DFT results

* CsCl-type InLa (Pm-3m): r²SCAN+SOC cell volume per atom 31.0 Å^3/atom
* orthorhombic Cs₂PbSnI₆ (No. 26), -0.75% biaxial strain in the (001) plane: PET-OMAD-S+D3(BJ) (machine-learned potential) energy difference ΔE with respect to the unstrained lattice 0.313 meV per atom, mean in-plane stress (negative in compression) -0.171 GPa
* cubic RhCo₃ (No. 221): PBEsol net magnetization 1.46 μB per atom
* monoclinic MnMoS₃ (No. 11): PBEsol (remark: not the ground state) DOS within ~0.2 eV of EF 0.393 states/eV per atom, spin polarization near the Fermi level 21.63 %, max. atomic spin moment ms 1.786 μ_B
* tetragonal TiTaRu₂ (No. 123), +1% uniaxial strain along [001], other dimensions held: PBEsol DOS within ~0.2 eV of EF 0.790 states/eV per atom, avg. Fermi velocity vF 3.243 10⁵ m/s, energy difference ΔE with respect to the unstrained lattice 1.196 meV per atom, axial stress under uniaxial loading (tensile positive) 3.169 GPa
* orthorhombic MnFe₂Pd₃ (No. 47), on the lattice of MnFe2Ni3: PBE net magnetization 1.19 μB per atom
* cubic VC, at 6 GPa: PBE (remark: without LO-TO splitting) highest-frequency Γ mode without LO–TO splitting 562 cm-1
* orthorhombic NbWV₂Se₈ (No. 44): r2SCAN DOS within ~0.4 eV of EF 0.607 states/eV per atom
* cubic InAl₃As₄ (No. 215), +2.25% uniaxial strain along [001]: PET-OMAD-S (machine-learned potential) energy difference ΔE with respect to the unstrained lattice 2.266 meV per atom, axial stress under uniaxial loading (tensile positive) 1.370 GPa
* wurtzite ZnO (No. 186), +1.6% uniaxial strain along [1-100]: PBE (remark: without LO-TO splitting) highest-frequency Γ mode without LO–TO splitting 504 cm-1; vs experimental value: unstrained ZnO (P63mc): highest zone-centre phonon 551.7 cm⁻¹ (single crystal, 10 K, inelastic neutron scattering)
* wolframite-type FeWO₄: PET-OMat-S (machine-learned potential) cell volume per atom 11.8 Å^3/atom; vs experimental value: volume 11.66 Å³/atom (diffraction)
* cubic NiSe (No. 216): LDA DOS within ~0.2 eV of EF 1.015 states/eV per atom
* monoclinic CuAlI₃Br (No. 8), at 1.5 GPa: PBE+D3(BJ) relative volume change -6.301 %
* BaSrTi2O6 (Imm2), +1.2% uniaxial strain along [100]: PET-MAD-S 1.6 (machine-learned potential) cell volume per atom 12.6 Å^3/atom
* cubic perovskite CsSnI₃, -1.6% uniaxial strain along [001]: PBEsol cell volume per atom 46.0 Å^3/atom; vs experimental value: unstrained CsSnI3 (Pnma): volume 43.59 Å³/atom (300 K, diffraction)
* wurtzite InSb, -0.75% uniaxial strain along [1-100]: r2SCAN cell parameter along the c axis 7.620 angstrom, theoretical density 5.593 g/cm^3, avg. NN distance rNN 2.829 angstrom, shortest center-to-vertex distance in the In coordination polyhedron 2.829 angstrom, first-shell In bond distance (max.) 2.846 angstrom, average lateral strain 0.204 %; vs experimental value: InSb (P63mc): a = 4.571, c = 7.522 Å (nanostructure, X-ray diffraction); unstrained InSb (F-43m): density 5.77 g/cm³ (300 K)
* rhombohedral GaAlO₃ (No. 160): GW (G0W0 from PBE) computed lowest direct band-gap energy E_dir 5.048 eV; vs experimental value: GaAlO3 (alloy, R-3c): band gap 6.45 eV (film, XPS energy-loss onset)
* rutile SnO2 (P42/mnm): BLYP (remark: without LO-TO splitting) highest-frequency Γ mode without LO–TO splitting 667 cm-1; vs experimental value: highest zone-centre phonon 777 cm⁻¹ (rutile, single crystal, B2g mode)
* trigonal Pb₂Si₄CGe₅ (No. 156): PET-OMat-S (machine-learned potential) Hill shear modulus 9.85 GPa, E_VRH 27.82 GPa, single-crystal elastic constant C11 68.66 GPa, single-crystal elastic constant C12 32.80 GPa, single-crystal elastic constant C13 55.13 GPa, single-crystal elastic constant C33 77.80 GPa
* ZnGeN2 (P21/c): LDA (remark: doubtful: it includes the strain energy of another functional's geometry) energy per atom referenced to the Ima2 structure -417.1 meV per atom
* orthorhombic TaNb₇N₈ (No. 25), +3% uniaxial strain along [010]: CHGNet 0.3.0 (machine-learned potential) cell volume per atom 10.9 Å^3/atom
* rhombohedral BiAlO₃ (No. 160): TPSS computed electronic band gap 2.43 eV
* TaNbC2 (Pm), on the lattice of TaNbN2: r2SCAN DOS within ~0.4 eV of EF 0.442 states/eV per atom
* trigonal Ti₂S₃Se (No. 156): PBE+D3(BJ) (remark: doubtful) DOS within ~0.2 eV of EF 0.301 states/eV per atom
* Ta3NbN4 (C2/m): PBE DOS within ~0.4 eV of EF 0.165 states/eV per atom
* trigonal Ga₅ScN₆ (No. 156), on the lattice of Ga5AlN6: r2SCAN computed electronic band gap 2.63 eV
* hexagonal SiGe (No. 194): GFN1-xTB (tight binding) bulk modulus K 104 GPa
* monoclinic HfTiO₄ (No. 12): r2SCAN cell volume per atom 12.7 Å^3/atom
* rhombohedral TiBiFe₂O₆ (No. 146), -2.25% uniaxial strain along [0001]: PBEsol (remark: not the ground state) computed electronic band gap 0.00 eV
* hexagonal TaWCo₆ (No. 187): PBEsol DOS within ~0.2 eV of EF 0.954 states/eV per atom
* tetragonal LaAsO₄ (No. 141), at 4 GPa: LDA cell volume per atom 14.1 Å^3/atom
* Al (Fm-3m): PBEsol DOS within ~0.2 eV of EF 0.383 states/eV per atom, avg. Fermi velocity vF 14.96 10⁵ m/s, Hill shear modulus 34.97 GPa, E_VRH 91.92 GPa, single-crystal elastic constant C11 121.9 GPa, single-crystal elastic constant C12 62.90 GPa; vs experimental value: shear modulus 25 GPa, Young's modulus 72 GPa (pure, soft), C11 108 GPa (fcc, single crystal, 298 K), C12 60.41 GPa (single crystal, 298 K)